Computed values

MoWC2 [P-3m1, no. 164] by r2SCAN => electron-phonon resistivity at 300 K 29.5 μΩ·cm
hexagonal magnesium diboride, uniaxial [11-20] strain of -1.5%, laterally clamped by PBEsol => electron-phonon resistivity at 300 K 5.7 μΩ·cm; vs experimental value: unstrained MgB2 (P6/mmm): resistivity 9.6 μΩ cm (polycrystal, 300 K)
B2 MgLa [Pm-3m], +2% uniaxial strain along [001], other dimensions held by r2SCAN => electron-phonon resistivity at 300 K 64.4 μΩ·cm
Nb2AlC MAX phase [P63/mmc], at 4 GPa by PBEsol => electron-phonon resistivity at 300 K 14.7 μΩ·cm; vs experimental value: Nb2AlC (P63/mmc) at ambient pressure: resistivity 29 μΩ cm (300 K)
ε-zirconium dihydride [I4/mmm, no. 139], pressure: 16 GPa by r2SCAN => electron-phonon resistivity at 300 K 9.8 μΩ·cm
B2 PdCu [Pm-3m, no. 221], pressure: 20 GPa by PBEsol => electron-phonon resistivity at 300 K 3.5 μΩ·cm; vs experimental value: PdCu (Pm-3m) at ambient pressure: resistivity 5.48 μΩ cm (polycrystal, 295 K, resistometry)
LuPd3 [Pm-3m] by PBEsol => electron-phonon resistivity at 300 K 10.2 μΩ·cm
fcc Ir [Fm-3m], +3% biaxial strain in the (001) plane by PBEsol => electron-phonon resistivity at 300 K 5.7 μΩ·cm; vs experimental value: unstrained Ir (Fm-3m): resistivity 5.3 μΩ cm (293 K)
LuRh3B [Pm-3m], on the lattice of ScRh3B by PBEsol => electron-phonon resistivity at 300 K 19.2 μΩ·cm
Pt2GeSi [P4mm, no. 99] by r2SCAN => electron-phonon resistivity at 300 K 11.2 μΩ·cm
CrB-type calcium monosilicide [Cmcm, no. 63], -0.8% equibiaxial strain in (001) by PBEsol => electron-phonon resistivity at 300 K 32.3 μΩ·cm; vs experimental value: unstrained CaSi (Cmcm): resistivity 282 μΩ cm (polycrystal, 273 K)
TaN (tantalum nitride) [P-62m, no. 189], pressure: 9 GPa by r2SCAN => electron-phonon resistivity at 300 K 10.3 μΩ·cm; vs experimental value: TaN (ε, P-62m) at ambient pressure: resistivity 128 μΩ cm